First-principles data

| formula | space group | case | lab value | theory | remark | result |
|---|---|---|---|---|---|---|
| SnSi$_{2}$ | P3m1 | Sb substituting for Sn (site 1 of 2), 25% Sb | - | DFT-PBEsol | - | computed energy separation between the highest filled and lowest empty states 0.000 eV |
| antifluorite K$_{2}$Se | - | (111) slab, 8.6 Å film | - | DFT (LDA) | - | electron affinity χ 1.58 eV |
| TiMoN | I-4m2 | (100) surface, 4.2 Å film | - | DFT (LDA) | - | N(E) within ~0.2 eV of E$_{F}$ 0.731 states/eV per atom |
| L11 NiCu | R$\bar{3}$m | (10$\bar{1}$0) slab, 5.0 Å film | - | DFT-PBEsol | - | average nearest-neighbor distance 2.404 Å; geometric slab thickness excluding atomic radii 4.203 Å; smallest interatomic separation 2.351 Å |
| Nb | - | substitutional Sc atom, 1 in 32 | - | DFT-PBE | - | substitutional energy 0.58 eV |
| IrCoGeSi | P21 | - | - | MACE-MPA-0 (machine-learned potential) | - | formation energy per atom -0.39 eV atom⁻¹ |
| HfZrCO | R3m | (11$\bar{2}$0) slab, 9.7 Å film | - | DFT-PBEsol | - | computed band gap 0.00 eV |
| NiGe | - | (001) film, about 12 Å thick | - | DFT (LDA) | - | work function φ 4.65 eV |
| monoclinic GaAlO$_{3}$ | - | - | GaAlO3 (alloy, R-3c): band gap 6.45 eV (film, XPS energy-loss onset) | PBE0@PBE | - | computed smallest valence-to-conduction band gap at the same k-point 5.571 eV |
| rock-salt SnSe | - | - | a = 6.02 Å (halite, 298 K) | DFT-PBE | - | a-axis lattice constant 6.047 Å |
| TaSnS$_{2}$Se$_{2}$ | Pm | - | - | DFT (LDA) | - | N(E) within ~0.4 eV of E$_{F}$ 0.321 states/eV per atom |
| pyrite-type PtP$_{2}$ | Pa$\bar{3}$ | (001) slab, 5.7 Å film | - | SCAN | - | ionization energy 5.62 eV |
| YScInN$_{3}$ | P3m1 | neutral Sc vacancy defect, 24-atom cell | - | DFT-PBEsol | doubtful | net spin magnetic moment per cell 0.972 μB |
| ZrSiS | P4/nmm | (100) slab, 10.5 Å film | - | PET-OMAD-S (machine-learned potential) | - | surface energy σ 1.73 J/m2 |
| VMoW$_{2}$O$_{10}$ | Cm | - | - | DFT-PBEsol | - | average nearest-neighbor distance around Mo (CN = 6) 1.961 Å; average nearest-neighbor distance around V (CN = 6) 1.942 Å |
| β-Ge$_{3}$N$_{4}$ | - | (0001) slab, 6.2 Å film | - | DFT-PBE | - | ionization energy 6.06 eV |
| Ga$_{2}$InP$_{2}$As | Imm2 | (010) slab, 12.0 Å film | - | DFT-r2SCAN | - | computed band gap 0.92 eV |
| Ag$_{2}$In | R3m | (11$\bar{2}$0) slab, 9.1 Å film | - | DFT (LDA) | doubtful | N(E) within ~0.2 eV of E$_{F}$ 0.355 states/eV per atom |
| CeCuBi | F-43m | - | - | DFT-PBE | - | a-axis lattice constant 6.759 Å; crystallographic density D$_{x}$ 8.876 g/cm3; average nearest-neighbor distance 2.927 Å; smallest interatomic separation 2.927 Å |
| Nb$_{5}$CN$_{4}$ | I4/m | neutral Nb vacancy defect (next to 1 C and 5 N), 30-atom cell, from the pure elements | - | DFT-PBE | - | energy of formation 0.84 eV |
| CuInTe$_{2}$ | P$\bar{4}$m2 | atomically thin sheet, 2 layers | - | PBE+D3(BJ) | - | electron affinity χ 3.97 eV |
| Sn$_{2}$Si$_{5}$Ge$_{7}$ | Imm2 | neutral Ge vacancy defect (site 2 of 4), 28-atom cell | - | DFT-PBE | - | computed energy separation between the highest filled and lowest empty states 0.000 eV |
| ordered Sc$_{0.25}$Al$_{0.75}$N | Cm | (010) slab, 8.1 Å film | - | SevenNet-l3i5+D3(BJ) (machine-learned potential) | - | surface energy σ 2.11 J/m2 |
| In$_{2}$ScGaO$_{6}$ | R3 | - | - | PBEsol0 | - | computed band gap 4.69 eV |
| ordered Sn$_{0.125}$Si$_{0.375}$Ge$_{0.5}$ | Amm2 | Bi substituting for Ge (next to 4 Si), under -2.4% of biaxial strain in the (010) plane ({110} on the underlying cubic axes), 12.5% Bi | - | DFT-PBE | - | a-axis lattice constant 3.969 Å; b-axis length 8.575 Å; length of lattice vector c 11.26 Å; average distance from the dopant site to its 4 nearest neighbors 2.704 Å; relative variation of the volume per atom 4.144 % |
| NiAs-type ZrTe | P6$_{3}$/mmc | (11$\bar{2}$0) slab, 7.4 Å film | - | MACE-MPA-0 (machine-learned potential) | - | surface energy σ 0.79 J/m2 |
| BiInSe$_{3}$ | - | atomically thin sheet, under -0.8% of biaxial strain in its plane | - | HSE06+D3(BJ)-ATM | doubtful | electron affinity χ 4.88 eV |
| MoAg | P21/m | - | - | EAM (force field) | doubtful | lowest optical-branch frequency at the BZ center (negative for an imaginary mode) 74.50 cm⁻¹ |
| cubic ZrN | - | (001) slab, 9.1 Å film | - | DFT-PBEsol | - | average nearest-neighbor distance 2.202 Å; geometric slab thickness excluding atomic radii 6.900 Å; smallest interatomic separation 2.124 Å |
| Ge-III | - | (001) slab, 7.0 Å film, hydrogen-capped | - | DFT-PBE | - | electron affinity χ 3.64 eV |
| GaSb | - | (110) surface slab, about 9 Å thick, with As for the outermost Sb | - | DFT-PBE | - | electron affinity χ 3.94 eV |
| GaAl$_{2}$Sb$_{3}$ | P3m1 | Zn substituting for Al (site 1 of 2), 5.56% Zn | - | DFT-PBE | - | a-axis lattice constant 4.401 Å; length of lattice vector c 10.77 Å; average distance from the dopant site to its 4 nearest neighbors 2.654 Å; relative variation of the volume per atom -0.252 % |